At the PBEsol level, SrIn2Ag (space group P4/mmm) (+3% uniaxial strain along [100]) shows a length of lattice vector c of 7.857 Å, a mass density of 7.069 g/cm3, a mean nearest-neighbour (NN) spacing of 3.093 Å, a smallest first-neighbour distance of strontium of 3.447 Å, a distance from strontium to the furthest atom in its first coordination sphere of 3.929 Å and a mean transverse normal strain of -0.849 %. Measurements on unstrained HfO2 (phase not stated) find a density of 10.108 g/cm³ (X-ray diffraction). At the r2SCAN level, HfO2 (space group P42/nmc) (+1.6% uniaxial strain along [100]) shows a length of lattice vector c of 5.197 Å, a mass density of 10.45 g/cm3, a mean nearest-neighbour (NN) spacing of 2.059 Å, a smallest first-neighbour distance of oxygen of 2.051 Å, a distance from oxygen to the furthest atom in its first coordination sphere of 2.075 Å and a mean transverse normal strain of -0.531 %. At the PBEsol level, AgIn (space group P-6m2) (ε_[11-20] = -1%, uniaxial) shows a length of lattice vector c of 4.530 Å, a mass density of 9.290 g/cm3, a mean nearest-neighbour (NN) spacing of 2.915 Å, a smallest first-neighbour distance of indium of 2.915 Å, a distance from indium to the furthest atom in its first coordination sphere of 3.199 Å and a mean transverse normal strain of 0.435 %. According to r2SCAN, Ge2SiN4 (space group I-42d) (-1.5% biaxial strain in the (100) plane) has a length of lattice vector c of 6.515 Å, a mass density of 5.161 g/cm3, a mean nearest-neighbour (NN) spacing of 1.763 Å, a smallest first-neighbour distance of silicon of 1.730 Å, a distance from silicon to the furthest atom in its first coordination sphere of 1.734 Å and an ε_zz (z normal to the (100) plane) of 1.635 %. In experiments on unstrained NaMgAs (P4/nmm), c = 7.138 Å. According to r2SCAN, NaMgAs (space group P4/nmm) (ε_[100] = -1%, uniaxial) has a length of lattice vector c of 7.128 Å, a mass density of 2.978 g/cm3, a mean nearest-neighbour (NN) spacing of 2.769 Å, a smallest first-neighbour distance of magnesium of 2.669 Å, a distance from magnesium to the furthest atom in its first coordination sphere of 2.682 Å and a mean transverse normal strain of 0.145 %. At the PBEsol level, LaSc2S4I (space group P4/mmm) (-1% uniaxial strain along [100]) shows a length of lattice vector c of 10.46 Å, a mass density of 3.381 g/cm3, a mean nearest-neighbour (NN) spacing of 2.579 Å, a smallest first-neighbour distance of scandium of 2.475 Å, a distance from scandium to the furthest atom in its first coordination sphere of 2.796 Å and a mean transverse normal strain of 0.389 %. At the PBEsol level, Au2SnBi (space group P-6m2) (remark: doubtful) shows a length of lattice vector c of 5.562 Å. In the lab, unstrained SiC (33R, R3m) shows a = 3.073, c = 82.96 Å. In the lab, unstrained SiC (4H, P63mc) shows a density of 3.2 g/cm³. At the r2SCAN level, 33R-SiC (space group R3m) (ε_[11-20] = +3%, uniaxial) shows a length of lattice vector c of 82.89 Å, a mass density of 3.157 g/cm3, a mean nearest-neighbour (NN) spacing of 1.886 Å, a smallest first-neighbour distance of carbon of 1.886 Å, a distance from carbon to the furthest atom in its first coordination sphere of 1.912 Å and a mean transverse normal strain of -0.415 %. According to PBEsol, NbCrSe2 (space group P-6m2) ((10-10) biaxial strain, ε = -1%) (remark: not the ground state) has a length of lattice vector c of 8.171 Å, a mass density of 6.272 g/cm3, a mean nearest-neighbour (NN) spacing of 2.454 Å, a smallest first-neighbour distance of niobium of 2.557 Å, a distance from niobium to the furthest atom in its first coordination sphere of 2.565 Å and an ε_zz (z normal to the (10-10) plane) of 0.543 %. At the PBEsol level, Y3Cu2 (space group P63/m) ((11-20) biaxial strain, ε = +3%) shows a length of lattice vector c of 4.891 Å, a mass density of 5.545 g/cm3, a mean nearest-neighbour (NN) spacing of 2.741 Å, a smallest first-neighbour distance of yttrium of 2.802 Å, a distance from yttrium to the furthest atom in its first coordination sphere of 3.700 Å and an ε_zz (z normal to the (11-20) plane) of -3.709 %. As measured, unstrained ScTlS2 (P63/mmc) has a = 3.761, c = 14.942 Å (powder). At the PBE level, ScTlS2 (space group P63/mmc) ((10-10) biaxial strain, ε = -1.2%) shows a length of lattice vector c of 14.83 Å, a mass density of 5.621 g/cm3, a mean nearest-neighbour (NN) spacing of 2.743 Å, a smallest first-neighbour distance of thallium of 3.173 Å, a distance from thallium to the furthest atom in its first coordination sphere of 3.185 Å and an ε_zz (z normal to the (10-10) plane) of 0.812 %. At the PBE level, Ge3Sn (space group R3m) (ε_[11-20] = +3%, uniaxial) shows a length of lattice vector c of 20.71 Å, a mass density of 5.102 g/cm3, a mean nearest-neighbour (NN) spacing of 2.550 Å, a smallest first-neighbour distance of germanium of 2.498 Å, a distance from germanium to the furthest atom in its first coordination sphere of 2.690 Å and a mean transverse normal strain of -0.670 %. At the PBE level, monoclinic NaOH (space group P21/m) (-3% uniaxial strain along [100]) (remark: doubtful) shows a length of lattice vector c of 6.021 Å. Experiment gives unstrained Li3Bi (Fm-3m) a density of 5.03 g/cm³ (X-ray density). At the PBEsol level, Li3Bi (space group P63/mmc) (ε_[11-20] = +2.4%, uniaxial) shows a length of lattice vector c of 8.425 Å, a mass density of 4.563 g/cm3, a mean nearest-neighbour (NN) spacing of 2.741 Å, a smallest first-neighbour distance of lithium of 2.740 Å, a distance from lithium to the furthest atom in its first coordination sphere of 3.145 Å and a mean transverse normal strain of -0.250 %. At the PBEsol level, NaLa2FeO6 (space group R-3) ((11-20) biaxial strain, ε = +2%) shows a length of lattice vector c of 13.28 Å, a mass density of 6.064 g/cm3, a mean nearest-neighbour (NN) spacing of 1.989 Å, a smallest first-neighbour distance of sodium of 2.192 Å, a distance from sodium to the furthest atom in its first coordination sphere of 2.285 Å and an ε_zz (z normal to the (11-20) plane) of -1.528 %. At the PBE level, Hf4NbN5 (space group I4/mmm) ((100) biaxial strain, ε = -1.2%) shows a length of lattice vector c of 22.38 Å, a mass density of 12.85 g/cm3, a mean nearest-neighbour (NN) spacing of 2.222 Å, a smallest first-neighbour distance of nitrogen of 2.175 Å, a distance from nitrogen to the furthest atom in its first coordination sphere of 2.263 Å and an ε_zz (z normal to the (100) plane) of 0.962 %. Experimentally, unstrained Ru (P63/mmc) has a = 2.704, c = 4.278 Å (powder, X-ray diffraction). Experimentally, unstrained Ru (hexagonal close packed, P63/mmc) has a density of 12.2 g/cm³. According to r2SCAN, Ru ((10-10) biaxial strain, ε = +1.5%) has a length of lattice vector c of 4.327 Å, a mass density of 12.14 g/cm3, a mean nearest-neighbour (NN) spacing of 2.666 Å, a smallest first-neighbour distance of ruthenium of 2.666 Å, a distance from ruthenium to the furthest atom in its first coordination sphere of 2.749 Å and an ε_zz (z normal to the (10-10) plane) of -0.899 %. Measurements on unstrained CrN (NaCl type, Fm-3m) find a density of 6.1 g/cm³ (X-ray density, X-ray powder diffraction). According to PBEsol, CrN (space group I4/mmm) (-2.4% biaxial strain in the (100) plane) has a length of lattice vector c of 3.962 Å, a mass density of 6.697 g/cm3, a mean nearest-neighbour (NN) spacing of 1.981 Å, a smallest first-neighbour distance of nitrogen of 1.981 Å, a distance from nitrogen to the furthest atom in its first coordination sphere of 2.033 Å and an ε_zz (z normal to the (100) plane) of 1.769 %. According to PBEsol, Mg6S5Se (space group P3m1) ((10-10) biaxial strain, ε = +2%) has a length of lattice vector c of 20.04 Å, a mass density of 2.264 g/cm3, a mean nearest-neighbour (NN) spacing of 2.469 Å, a smallest first-neighbour distance of selenium of 2.533 Å, a distance from selenium to the furthest atom in its first coordination sphere of 2.598 Å and an ε_zz (z normal to the (10-10) plane) of -2.107 %. According to PBE, Sc2AsPO8 (space group I-4m2) (ε_[100] = +1%, uniaxial) has a length of lattice vector c of 5.988 Å, a mass density of 3.886 g/cm3, a mean nearest-neighbour (NN) spacing of 1.731 Å, a smallest first-neighbour distance of phosphorus of 1.559 Å, a distance from phosphorus to the furthest atom in its first coordination sphere of 1.561 Å and a mean transverse normal strain of -0.173 %. At the PBEsol level, Ag2Li4BiSb (space group P4/nmm) (+0.5% uniaxial strain along [100]) shows a length of lattice vector c of 15.06 Å, a mass density of 6.713 g/cm3, a mean nearest-neighbour (NN) spacing of 2.859 Å, a smallest first-neighbour distance of bismuth of 2.903 Å, a distance from bismuth to the furthest atom in its first coordination sphere of 3.071 Å and a mean transverse normal strain of -0.171 %. At the PBEsol level, Fe5Co2MnNi2 (space group P4/mmm) (ε_[100] = -1%, uniaxial) shows a length of lattice vector c of 13.49 Å, a mass density of 8.644 g/cm3, a mean nearest-neighbour (NN) spacing of 2.416 Å, a smallest first-neighbour distance of manganese of 2.423 Å, a distance from manganese to the furthest atom in its first coordination sphere of 2.875 Å and a mean transverse normal strain of 0.480 %. At the PBEsol level, MgNd (space group P4/mmm) ((001) biaxial strain, ε = +1%) (remark: doubtful: the cell may not be fully relaxed) shows a length of lattice vector c of 3.915 Å, a mass density of 4.781 g/cm3, a mean nearest-neighbour (NN) spacing of 3.363 Å, a smallest first-neighbour distance of magnesium of 3.363 Å, a distance from magnesium to the furthest atom in its first coordination sphere of 3.363 Å and an ε_zz (z normal to the (001) plane) of -0.092 %. According to PBEsol, Li4CoZnIn2 (space group R3m) ((10-10) biaxial strain, ε = +1.6%) has a length of lattice vector c of 22.10 Å, a mass density of 5.098 g/cm3, a mean nearest-neighbour (NN) spacing of 2.657 Å, a smallest first-neighbour distance of indium of 2.619 Å, a distance from indium to the furthest atom in its first coordination sphere of 3.260 Å and an ε_zz (z normal to the (10-10) plane) of -0.925 %.